Computed values

formula	space group	system	theory	remark	result	lab value
Ba2GeAs2	P21/c	Si substituting for As (site 2 of 2), 1 in 16	DFT (LDA)	doubtful: the moment doesn't fit the electron count, so bands are partly filled on this k-mesh	calculated widest gap near the Fermi level 0.383 eV; calculated gap between filled and empty levels 0.000 eV	-
ZrRhCuSi2	I-4m2	-	DFT (PBEsol)	-	lowest optical phonon at the zone centre (negative if imaginary) 116.6 cm⁻¹	-
(0 0 1) Ca3InN3 surface	Cmcm, #63	t_film = 10.0 Å	DFT (PBEsol)	-	electron affinity 3.22 eV	-
In3Al2Sb5	Cm	neutral Al vacancy, 30-atom cell	DFT (r2SCAN)	-	mean outward shift of the defect site's first shell of neighbours -0.298 Å; largest shift of a host atom 0.422 Å	-
MgZrPdZn	F-43m	(110) surface, 13.7 Å film	r2SCAN+SOC	-	surface energy 1.51 J/m2	-
(0 0 1) P2Sr surface	P2_1/c, #14	t_film = 8.9 Å	hybrid DFT (HSE06)	doubtful: the cells may differ in a second way, such as a distortion that only some of them made, so their differences needn't come from the stated change	calculated smallest direct gap 0.929 eV	bulk P2Sr (P21/c): smallest direct gap 1.5 eV (UV-vis spectroscopy)
Ag4Al3	R3m	neutral Ag vacancy (site 4 of 4), 28-atom cell	DFT (r2SCAN)	-	density of states within about 0.4 eV of the Fermi level 0.276 states/eV per atom	-
In2N7Sc2Y3	Imm2, #44	neutral vacant N site (VN) (site 2 of 7), 28-atom supercell	DFT (r2SCAN)	-	mean outward shift of the defect site's first shell of neighbours 0.080 Å; largest shift of a host atom 0.151 Å	-
Lu2Si2O7	C2/m	Ag substituting for Lu, 1 in 6	DFT (r2SCAN)	-	calculated widest gap near the Fermi level 4.071 eV; calculated gap between filled and empty levels 0.831 eV	undoped Lu2Si2O7 (C2/m): optical gap 7.15 eV (10 K, exciton peak in synchrotron VUV luminescence excitation)
ordered InTe0.4Se0.2S0.4	R-3m, #166	-	DFT (PBEsol)	-	bulk modulus 52 GPa	-
ordered Hf0.375Zr0.5Ti0.125N	P3m1, #156	-	DFT (PBEsol)	-	energy of formation -1.84 eV/atom	-
Au2Hf	I4/mmm, #139	neutral Au antisite on the Hf site (AuHf), 27-atom supercell	DFT (r2SCAN)	-	density of states within about 0.4 eV of the Fermi level 0.289 states/eV per atom	-
Cu2S4SnZn	I-4, #82	Sn-site Lu (LuSn), 1/4 substitution	OFR2	-	calculated widest gap near the Fermi level 0.415 eV; calculated gap between filled and empty levels 0.000 eV	-
Cu11Ga3	Pm, #6	-	OFR2	-	density of states within about 0.4 eV of the Fermi level 0.299 states/eV per atom	-
In6AlN7	R3m	Ga substituting for Al, 1 in 4	GAM	doubtful: it includes the strain energy of another functional's geometry	substitution energy 0.20 eV	-
CsF3Sn	Pnma, #62	neutral vacant F site (VF) (site 1 of 3), 40-atom supercell	r2SCAN+D3(BJ)-ATM	-	net spin moment of the cell 1 μB; largest spin moment on one atom 0.048 μB	-